compound; space group; system; theory; volume [Å³/atom]; experiment
CoVSi; F-43m; (001) biaxial strain, ε = +2%; LDA; 12.9; unstrained CoVSi (Pnma): volume 12.23 Å³/atom (293 K, diffraction)
SnRu2Sr3O9; P4/mmm; (110) biaxial strain, ε = -1%; MACE-MPA-0 (machine-learned potential); 12.9; -